* SrAuSi [P-6m2]: DFT (r2SCAN) formation enthalpy -0.72 eV per atom
* ordered CsSn0.5Ge0.5I3 [Fm-3m], superlattice with a 1 + 1 repeat: PET-OMat-S (machine-learned potential) formation enthalpy -1.01 eV per atom
* LiYbAg2Sb2 [P-3m1]: PET-OMat-S (machine-learned potential) formation enthalpy -0.49 eV per atom
* KBiSTe [P2_1/m]: DFT-PBEsol formation enthalpy -0.69 eV per atom
* CdPbZr6 [P4/mmm], superlattice with a 1 + 1 repeat: LAK (remark: doubtful: it includes the strain energy of another functional's geometry) formation enthalpy -0.03 eV per atom
* CsNiCl3-type CsCdBr3: hybrid DFT (HSE06) formation enthalpy -1.47 eV per atom; vs measured: formation enthalpy -743 kJ/mol (powder, 298.1 K, solution calorimetry)
* CuIrAl4 [Pmmn], superlattice with a 2 + 2 repeat: MS2 (remark: doubtful: it includes the strain energy of another functional's geometry) formation enthalpy -0.39 eV per atom
* Fe2CoPt [P-6m2]: DFT (r2SCAN) formation enthalpy -0.06 eV per atom
* LaGaSe2 [Pmn2_1]: DFT-PBEsol formation enthalpy -1.39 eV per atom
* BeHgSiGeAs4 [I-4], superlattice with a 1 + 1 repeat: rSCAN (remark: doubtful: it includes the strain energy of another functional's geometry) formation enthalpy -0.13 eV per atom
* Sc2SeSF2 [Pmm2], superlattice with a 3 + 3 repeat: DFT (r2SCAN) formation enthalpy -2.94 eV per atom
* 3R-AgInO2: r²SCAN+D4 (remark: doubtful: it includes the strain energy of another functional's geometry) formation enthalpy -1.30 eV per atom
* LaYCd6 [P4/nmm], superlattice with a 2 + 2 repeat: PET-OMAD-S (machine-learned potential) formation enthalpy -0.28 eV per atom
* Cd2In2BiSbSe2 [Pm], superlattice with a 2 + 2 repeat: hybrid DFT (HSE06) (remark: doubtful: it includes the strain energy of another functional's geometry) formation enthalpy -0.41 eV per atom
* CuAl [Pm-3m]: PET-OMat-S (machine-learned potential) formation enthalpy -0.16 eV per atom; vs measured: CuAl (η2, C2/m): formation enthalpy -39.9 kJ/mol
* Ir3PtCoNi [Pm], superlattice with a 1 + 1 repeat: DFT-PBEsol formation enthalpy 0.10 eV per atom